{"compound": "sulvanite (VCu3S4)", "method": "r2SCAN meta-GGA", "calculated direct gap Eg^dir [eV]": 1.53}
{"compound": "CrBaP2O7", "space_group": "P-1", "method": "r2SCAN+U", "calculated direct gap Eg^dir [eV]": 2.87}
{"compound": "tetraindium tritelluride", "space_group": "Pnnm", "method": "r2SCAN+rVV10", "calculated direct gap Eg^dir [eV]": 0.33, "calculated band gap with SOC [eV]": 0.31, "lab value": "band gap = 0.48 eV (In4Se3 type, orthorhombic, direct)"}
{"compound": "Ba3CrO5", "space_group": "I4/mcm", "method": "r2SCAN+U", "calculated direct gap Eg^dir [eV]": 1.78}
{"compound": "ZnCoPdO4", "space_group": "Imma", "method": "r2SCAN meta-GGA", "calculated direct gap Eg^dir [eV]": 0.56}
{"compound": "chalcopyrite BeGeP2", "method": "r2SCAN meta-GGA", "calculated direct gap Eg^dir [eV]": 1.54}
{"compound": "thiospinel Sc2MnS4", "method": "r2SCAN meta-GGA", "calculated direct gap Eg^dir [eV]": 1.59}
{"compound": "ordered In1.5Ga0.5O3", "space_group": "R-3", "method": "r2SCAN meta-GGA", "calculated direct gap Eg^dir [eV]": 2.11}
{"compound": "tetragonal barium titanium oxide", "space_group": "P4mm", "method": "r2SCAN meta-GGA", "calculated direct gap Eg^dir [eV]": 2.70, "lab value": "smallest direct gap = 3.13 eV (tetragonal, single crystal, 298 K, from k^2 extrapolation, optical absorption edge)"}
{"compound": "Bi12GeO20", "space_group": "I23", "method": "r2SCAN meta-GGA", "calculated direct gap Eg^dir [eV]": 3.28, "calculated band gap with SOC [eV]": 2.62, "lab value": "band gap = 3.2 eV"}
{"compound": "GeSe2O6", "space_group": "P21/c", "method": "r2SCAN meta-GGA", "calculated direct gap Eg^dir [eV]": 4.80, "lab value": "band gap = 5.27 eV (powder, optical diffuse reflectance)"}
{"compound": "monoclinic lanthanum orthoniobate", "method": "r2SCAN meta-GGA", "calculated direct gap Eg^dir [eV]": 4.40, "lab value": "band gap = 4.35 eV (monoclinic fergusonite, powder, UV-vis diffuse reflectance)"}
{"compound": "C8H7CdFO6", "space_group": "P-1", "method": "r2SCAN+rVV10", "calculated direct gap Eg^dir [eV]": 3.80}
{"compound": "K2NiF4-type dicalcium germanate", "space_group": "I4/mmm", "method": "r2SCAN meta-GGA", "calculated direct gap Eg^dir [eV]": 4.54}
{"compound": "AgGaTeS", "space_group": "Cc", "method": "r2SCAN+rVV10", "calculated direct gap Eg^dir [eV]": 1.09, "calculated band gap with SOC [eV]": 1.04}
{"compound": "PbSnTe2", "space_group": "R-3m", "method": "r2SCAN+rVV10", "calculated direct gap Eg^dir [eV]": 0.52, "calculated band gap with SOC [eV]": 0.00}
{"compound": "NbSeS", "space_group": "R3m", "method": "r2SCAN+rVV10", "calculated direct gap Eg^dir [eV]": 0.33}
{"compound": "NiLi2Cl5", "space_group": "Cmcm", "method": "r2SCAN+U+rVV10", "calculated direct gap Eg^dir [eV]": 0.46}
{"compound": "SmBrClF", "space_group": "R3m", "method": "r2SCAN+rVV10", "remark": "4f levels left out", "calculated direct gap Eg^dir [eV]": 4.54}
{"compound": "Zn3Si4O12H2", "space_group": "P-1", "method": "r2SCAN+rVV10", "calculated direct gap Eg^dir [eV]": 4.38}
{"compound": "ordered Sr0.5Ca0.5O2", "space_group": "C2", "method": "r2SCAN meta-GGA", "calculated direct gap Eg^dir [eV]": 4.06}
{"compound": "ScSbSe3", "space_group": "P21/m", "method": "r2SCAN+rVV10", "calculated direct gap Eg^dir [eV]": 1.05, "calculated band gap with SOC [eV]": 0.75}
{"compound": "CuO", "space_group": "P42/mmc", "method": "r2SCAN meta-GGA", "calculated direct gap Eg^dir [eV]": 0.82}
{"compound": "CuTa2P6O21", "space_group": "P21/c", "method": "r2SCAN meta-GGA", "calculated direct gap Eg^dir [eV]": 1.26, "calculated band gap with SOC [eV]": 1.25}
{"compound": "barium metasilicate", "space_group": "P212121", "method": "r2SCAN meta-GGA", "calculated direct gap Eg^dir [eV]": 5.48}
{"compound": "ordered ZnSe0.8S0.2", "space_group": "R3m", "method": "r2SCAN meta-GGA", "calculated direct gap Eg^dir [eV]": 1.89, "lab value": "ZnSe0.8S0.2 (P63mc): band gap = 2.84 eV (nanostructure, UV-vis absorption edge)"}
{"compound": "In3BiS6", "space_group": "P21/m", "method": "r2SCAN+rVV10", "calculated direct gap Eg^dir [eV]": 1.92, "calculated band gap with SOC [eV]": 1.56}
{"compound": "PaInI6", "space_group": "C2/m", "method": "r2SCAN+rVV10", "calculated direct gap Eg^dir [eV]": 0.94, "calculated band gap with SOC [eV]": 0.79}
{"compound": "Cr7(PO4)6", "space_group": "P-1", "method": "r2SCAN+U", "calculated direct gap Eg^dir [eV]": 0.69}
{"compound": "BiHSe2O6", "space_group": "Cc", "method": "r2SCAN+rVV10", "calculated direct gap Eg^dir [eV]": 4.19, "calculated band gap with SOC [eV]": 3.67}
{"compound": "InCd2TlCl8", "space_group": "C2/m", "method": "r2SCAN+rVV10", "calculated direct gap Eg^dir [eV]": 3.24, "calculated band gap with SOC [eV]": 2.95}
{"compound": "CoB4O7", "space_group": "Cmcm", "method": "r2SCAN+U", "calculated direct gap Eg^dir [eV]": 4.01}